| Compound | Symmetry | Case | Functional | Result | measured |
|---|---|---|---|---|---|
| C1 N4 Si2 | Aea2 | -4.5% (010) biaxial strain, out-of-plane dimension fixed | r2SCAN meta-GGA | calculated minimum direct energy gap 4.928 eV | - |
| Mo1 S8 W3 | Imm2 | at p = 4 GPa | GFN1-xTB (tight binding) | calculated minimum direct energy gap 1.774 eV | Mo0.25W0.75S2 (alloy, P63/mmc): optical gap 1.9 eV (1 layer, reflectance contrast at room temperature) |
| As2 Cu1 Rb5 | R3̄m | in the Cs₅CuAs₂ lattice | HSE12s | calculated minimum direct energy gap 0.836 eV | - |
| Ca2 O8 Pb3 | C2/m | - | DD-RSH-CAM | calculated minimum direct energy gap 3.654 eV | - |
| Cd1 Pb3 Se2 Te2 | R3̄m | (112̄0)-plane biaxial strain: -0.75% | EV93 | calculated minimum direct energy gap 1.073 eV | - |
| As1 O6 Pb1 Sb1 | P312 | in the BaSbAsO₆ lattice | LMBJ | calculated minimum direct energy gap 4.270 eV | - |
| Ca3 In2 O6 | I4/mmm | at p = 6 GPa | RS-DDH | calculated minimum direct energy gap 4.307 eV; median ħω of optical transitions 10.16 eV | - |
| Mg2 S4 Sn1 | I4̄2m | +3.6% (100) biaxial strain, out-of-plane dimension fixed | r2SCAN meta-GGA | calculated minimum direct energy gap 2.930 eV | unstrained Mg2 S4 Sn1 (orthorhombic, Pnma): band gap 2.05 eV (approximate) |
| C6H2Cl2O4 | P21/c | +2% biaxial strain in the (001) plane | DD-r2SCANH | calculated minimum direct energy gap 3.469 eV | - |
| C1 S2 | P4₂/mnm | at p = 2 GPa | B3LYP | calculated minimum direct energy gap 3.652 eV | - |
| Ga2 Mg1 O4 | Pnma | applied [100]–[010] shear of +2.25% | M05 | calculated minimum direct energy gap 5.833 eV | - |
| Cd3 Mg2 Se3 Te2 | R3m | - | r2SCAN+D3(BJ) | calculated minimum direct energy gap 0.856 eV | - |
| C18Br2F10N2S2 | P21/c | at 2 GPa | HSE06+D3 | calculated minimum direct energy gap 2.942 eV | - |
| Al3 Ga2 N1 P4 | R3m | - | HSE06 hybrid DFT | calculated minimum direct energy gap 1.080 eV | - |
| alpha-Zn2V2O7 | C2/c | at 4.5 GPa | M06-SX | calculated minimum direct energy gap 4.221 eV | - |
| C₆H₁₀N₂O₄ | Ibam | at p = 8 GPa | r2SCAN meta-GGA | calculated minimum direct energy gap 1.660 eV | - |